DFT results

LaAuSiH in P-3m1
functional: r²SCAN
atomic volume: 17.6 Å³/atom

rhombohedral VTaLi2O6 in R3
functional: r²SCAN
calculated density: 5.71 g/cm^3
decomposition energy ΔE_d (compound minus competing phases): 55 meV per atom
E_coh per atom: 5.98 eV/atom

orthorhombic Zn2Ni3Ca in Cmmm
functional: r²SCAN
computed band-gap energy: 0.00 eV

rock-salt LaP in Fm-3m
functional: r²SCAN
E_form: -1.82 eV/atom
measured: formation enthalpy -72.2 kcal/mol (NaCl type)

tetragonal Nb2NdCsO7 in P4/mmm
functional: HSE
remark: 4f levels left out
computed min. direct gap: 3.33 eV

BaNi2 in P21/m
functional: r²SCAN
calculated density: 4.97 g/cm^3
decomposition energy ΔE_d (compound minus competing phases): 65 meV per atom
E_coh per atom: 3.73 eV/atom
density of states at the Fermi level: 0.90 per eV per atom

half-Heusler ZnLiAs in F-43m
functional: r2SCAN+rVV10
atomic volume: 17.0 Å³/atom

hexagonal ThB2 in P6/mmm
functional: r²SCAN
calculated density: 10.30 g/cm^3
decomposition energy ΔE_d (compound minus competing phases): 56 meV per atom
E_coh per atom: 6.57 eV/atom
density of states at the Fermi level: 0.23 per eV per atom

rhombohedral Tl3SbS3 in R3m
functional: r²SCAN
electron density-of-states effective mass: 1.94 m0
m*_e along the lightest axis: 0.46 m0
maximum directional electron effective mass: 0.67 m0
vertical energy gap from the conduction band edge to the next band up: 0.70 eV
density of states effective mass of holes m_dh: 1.94 m0
minimum eigenvalue of the hole effective-mass tensor: 0.63 m0
measured: electron mass 0.12 m_e (10 K, from exciton line shapes in wavelength-modulated reflection), hole mass 0.88 m_e (heavy holes, 10 K, from exciton line shapes in wavelength-modulated reflection)

orthorhombic AlNaTe2 in Pna2_1
functional: HSE
computed min. direct gap: 3.07 eV
computed band gap in the presence of spin-orbit coupling: 2.74 eV

cubic Ni3LiN in Pm-3m
functional: r²SCAN
atomic volume: 10.2 Å³/atom

cubic PtGe2 in Fm-3m
functional: isotropic Eliashberg theory in PBEsol
superconducting T_c within the isotropic approximation to Eliashberg theory: 2.4 K

tetragonal Pt3CaAs in P4/nmm
functional: r2SCAN with the coupling to phonons
electronic heat capacity coefficient γ_el (r2SCAN functional): 12.62 mJ/(mol K²)

trigonal Sn8Ir4Mo3 in P-3m1
functional: r²SCAN
width of the photon-energy range with indefinite permittivity: 0.00 eV
chroma C*: 1
color coordinate L*: 75
a* value: 0.00
color coordinate b*: -1
minimum principal-axis plasma energy ħω_p,min: 2.39 eV

elpasolite-type GaNaK2F6 in Fm-3m
functional: r2SCAN+rVV10
net magnetic moment μ: 0.00 μB/atom

CsAgH2 in P4/mmm
functional: DD-RSH-CAM with spin-orbit coupling
computed band-gap energy: 3.52 eV